Simulation summary

We ran PBE+D3 on the (110) surface of AlN (space group F-43m) (6.2 Å film) and found that its computed direct band gap is 2.764 eV. As measured, AlN (F-43m) has a smallest direct gap of 5.93 eV (film, spectroscopic ellipsometry).